PBEsol run on orthorhombic LaInO3 (Pnma) finished: ΔE relative to R-3c = -47.20 meV atom⁻¹
vdW-DF-C09 run on ordered AlTe0.5Se0.5 (R3m) finished: single-crystal elastic constant C13 = 10.75 GPa, single-crystal elastic constant C33 = 33.33 GPa, single-crystal elastic constant C44 = 6.33 GPa
PBE run on Br1 Mn2 P1 (Cm), uniaxial strain ∥ [100]: +2% finished: net spin moment = 0.00 μB per atom
LDA run on hexagonal YSi2, +1% (0001) biaxial strain (remark: without LO-TO splitting) finished: top zone-centre optical mode = 405 cm^-1
PBE+SOC run on Al3 Ti1 (I4/mmm), cell parameters taken from CuAl3 finished: computed energy gap = 0.00 eV [experiment: unstrained Al3 Ti1 (phase not stated): band gap 0 eV (metallic, no gap)]
WC run on WC-type VC (remark: without LO-TO splitting) finished: top zone-centre optical mode = 529 cm^-1
SCAN run on C2 Os1 (Pmmn), cell parameters taken from OsB2 finished: computed energy gap = 0.00 eV
revPBE run on B1 C1 W1 (P-6m2) finished: N(E) within ~0.2 eV of E_F = 0.515 states/eV per atom, Fermi-surface average of v_F = 5.141 10⁵ m/s
mBJ run on Mg6 Se7 Zn1 (R-3m) finished: orientationally averaged effective hole mass (harmonic average) = 0.729 m_0
PBEsol run on Li2 Te4 Zn3 (P-43m), -0.8% (111) biaxial strain finished: unit-cell edge length a = 6.140 Å, mass density = 5.168 g/cm^3, mean nearest-neighbour distance = 2.651 Å, distance from tellurium to the closest atom in its first coordination shell = 2.639 Å, longest Te–neighbour distance in the first coordination sphere = 2.681 Å, strain perpendicular to the (111) plane = 0.568 %
PBE0 run on ordered AlAs0.5P0.5 (R3m), +1.5% (11-20) biaxial strain, out-of-plane dimension fixed finished: computed lowest direct band-gap energy E_dir = 3.565 eV
GW (G0W0@PBE) run on cubic perovskite LiBaF3, +1.5% [110]/[001] shear strain finished: computed lowest direct band-gap energy E_dir = 9.837 eV [experiment: unstrained LiBaF3 (Pm-3m): optical gap 10.08 eV (single crystal, VUV absorption edge)]
LDA run on PbZrO2Se (P4/mmm) finished: orientationally averaged effective hole mass (harmonic average) = 0.145 m_0, Hill-averaged shear modulus G_H = 57.16 GPa, isotropic Young's modulus in the Voigt–Reuss–Hill (VRH) scheme = 148.0 GPa, single-crystal elastic constant C11 = 326.6 GPa, single-crystal elastic constant C12 = 112.2 GPa
rev-vdW-DF2 run on Mo1 Se2 Ta1 Te2 (P3m1), +2.4% (0001) biaxial strain, out-of-plane dimension fixed finished: mean nearest-neighbour distance = 2.661 Å, distance from tellurium to the closest atom in its first coordination shell = 2.752 Å, longest Te–neighbour distance in the first coordination sphere = 2.810 Å
PW91 run on Co3 Fe2 Ni3 (P-4m2) finished: computed energy gap = 0.00 eV
SevenNet-0+D3(BJ) (machine-learned potential) run on Bi4 Br1 Cl3 O4 (Amm2), +3% (001) biaxial strain finished: E_strain = 12.38 meV atom⁻¹, avg. in-plane stress (+ = tension) = 3.344 GPa
PBE run on ordered In0.2Ga0.8As (R3m) finished: average volume per atom = 24.9 Å^3/atom
r2SCAN+rVV10 run on Hf2 Ni1 Si4 Ta1 (Pm) finished: average volume per atom = 15.3 Å^3/atom
PBEsol run on Y3AsSe3 (R3m) finished: N(E) within ~0.2 eV of E_F = 0.836 states/eV per atom
PBE run on ordered ZnS0.5Se0.5 (P3m1), +1% (0001) biaxial strain finished: E_strain = 1.434 meV atom⁻¹, avg. in-plane stress (+ = tension) = 1.284 GPa
PET-MAD-S 1.6 (machine-learned potential) run on rhombohedral RbGeI3 (R3m), +1.5% (10-10) biaxial strain finished: average volume per atom = 45.0 Å^3/atom [experiment: unstrained RbGeI3 (Pm-3m): volume 43.07 Å³/atom (diffraction)]
PBE run on Co4 Ni1 Y1 (P-6m2) finished: unit-cell edge length a = 4.899 Å, unit-cell edge length c = 3.959 Å, mass density = 7.735 g/cm^3, mean nearest-neighbour distance = 2.498 Å, distance from yttrium to the closest atom in its first coordination shell = 2.829 Å, longest Y–neighbour distance in the first coordination sphere = 3.149 Å
PBE run on ordered Mg0.75Zn0.25O (R-3m) finished: unit-cell edge length a = 3.022 Å, unit-cell edge length c = 29.55 Å, mass density = 4.313 g/cm^3, mean nearest-neighbour distance = 2.127 Å, d_min(Zn–any atom) = 2.166 Å
PBEsol run on Ca3 Se1 Te2 (P-6m2) finished: average volume per atom = 29.4 Å^3/atom